Computed values

| Formula | Symmetry | Case | Functional | Remark | Result | measured |
|---|---|---|---|---|---|---|
| C15 TaV₂ | #227 | at 4 GPa | DFT (PBE) | - | density of states within about 0.2 eV of the Fermi level 1.340 states/eV per atom | - |
| InGa₂As₃ | #119 | - | PET-OMAD-S (machine-learned potential) | - | shear modulus (Hill average) 30.34 GPa; Young's modulus (Hill average) 77.83 GPa; elastic constant C11 106.8 GPa; elastic constant C12 24.98 GPa; elastic constant C13 46.44 GPa; elastic constant C33 87.40 GPa | - |
| Al2BP3 | I-4m2 | +0.5% uniaxial strain along [100] | DFT (PBEsol) | - | hole mass (harmonic mean over directions) 0.331 m_e; energy relative to the unstrained cell 0.209 meV/atom; uniaxial stress, positive in tension 0.796 GPa | - |
| B2 PdCu | Pm-3m | +2.4% biaxial strain in the (001) plane, other dimensions held | DFT (PBE) | doubtful | density of states within about 0.2 eV of the Fermi level 0.683 states/eV per atom | - |
| SrGe₄ | #139 | - | MACE-MPA-0 (machine-learned potential) | - | shear modulus (Hill average) 9.04 GPa; Young's modulus (Hill average) 25.57 GPa; elastic constant C11 81.35 GPa; elastic constant C12 50.63 GPa; elastic constant C13 30.50 GPa; elastic constant C33 69.33 GPa | - |
| cristobalite-type BAsO4 | I-4 | at 10 GPa | PET-OMat-S (machine-learned potential) | - | mean lattice thermal conductivity at 300 K 37.27 W/(m K); lattice thermal conductivity across the c axis at 300 K 35.46 W/(m K); lattice thermal conductivity along the c axis at 300 K 40.90 W/(m K); mean lattice thermal conductivity at 300 K with a single isotope of each element 37.41 W/(m K) | - |
| YScB₄ | #47 | - | DFT (PBEsol) | - | longitudinal speed of sound in a polycrystal 9.607 km/s; transverse speed of sound in a polycrystal 6.211 km/s; elastic Debye temperature 915.9 K | - |
| zinc-blende gallium(III) nitride | - | - | PET-OMAD-S (machine-learned potential) | - | mean lattice thermal conductivity at 300 K 188.6 W/(m K); mean lattice thermal conductivity at 300 K with a single isotope of each element 248.0 W/(m K) | GaN (phase not stated): thermal conductivity 2.3 W/(cm K), or 230 W/(m K) (single crystal, 298 K, freestanding, 200 um thick, steady-state four-probe) |
| sederholmite (nickel(II) selenide) | - | - | MACE-MPA-0 (machine-learned potential) | - | volume 15.6 Å³ per atom | volume 15.55 Å³/atom (diffraction) |
| Cd₂MgS₃ | #156 | - | PET-OMAD-S (machine-learned potential) | - | shear modulus (Hill average) 16.61 GPa; Young's modulus (Hill average) 45.51 GPa; elastic constant C11 86.10 GPa; elastic constant C12 47.58 GPa; elastic constant C13 41.70 GPa; elastic constant C33 90.94 GPa | - |
| cadmium carbodiimide | #166 | at 20 GPa | HSE06@PBE | - | theoretical smallest direct gap 4.121 eV | - |
| body-centered cubic vanadium metal | - | under biaxial strain of +1% in the (001) plane | DFT (PBEsol) | doubtful | resistivity at 300 K 24.9 μΩ cm | unstrained V (Im-3m): resistivity 19.7 μΩ cm (293 K) |
| SrPd | #63 | - | DFT-LDA | - | density of states within about 0.2 eV of the Fermi level 0.249 states/eV per atom; mean Fermi velocity 3.397 10⁵ m/s | - |
| Ta2WN3 | P-6 | - | DFT (PBEsol) | - | lowest optical phonon at the zone centre (negative if imaginary) 138.2 cm⁻¹; resistivity from phonons at 300 K (in the basal plane) 33.19 μΩ cm; resistivity from phonons at 300 K (along c) 45.55 μΩ cm; electron-phonon coupling constant λ 0.675; electrons' mean free path at 300 K 4.081 nm | - |
| TaReMoP₃ | #174 | - | DFT (PBE) | - | volume 14.8 Å³ per atom | - |
| cubic zinc(II) selenide | - | - | WC | - | volume 22.3 Å³ per atom | volume 22.76 Å³/atom (diffraction) |
| Co₂ZrSi₂ | #139 | - | SCAN | - | volume 13.1 Å³ per atom | - |
| B₂NAs | #115 | +3% [110] uniaxial strain | DFT (PBEsol) | - | energy relative to the unstrained cell 8.664 meV/atom; uniaxial stress, positive in tension 10.08 GPa | - |
| hexagonal InGaO₃ | #194 | +0.8% [0001] uniaxial strain | DFT (PBEsol) | without LO-TO splitting | top optical phonon 638 cm⁻¹ | - |
| LiBGeO₄ | #82 | at 3 GPa | HSE06@PBE | - | theoretical band gap 6.81 eV | - |
| B1 rubidium fluoride | - | at 3 GPa | DFT (PBEsol) | - | volume 20.3 Å³ per atom | RbF (Fm-3m) at ambient pressure: volume 22.43 Å³/atom (diffraction) |
| YGa2 | P6/mmm | +2.4% biaxial strain in the (0001) plane | PET-OMAD-S (machine-learned potential) | without LO-TO splitting | top optical phonon 249 cm⁻¹ | - |
| HfAl2 | P6/mmm | - | r2SCAN meta-GGA | - | mean Fermi velocity 6.399 10⁵ m/s; shear modulus (Hill average) 71.18 GPa; Young's modulus (Hill average) 178.1 GPa; elastic constant C11 197.7 GPa; elastic constant C12 85.02 GPa; elastic constant C13 74.02 GPa | - |
| rhombohedral LaAlO3 | R-3c | at 9 GPa | DFT (PBEsol) | - | theoretical band gap 3.87 eV | LaAlO3 (perovskite, R-3c) at ambient pressure: band gap 5.6 eV |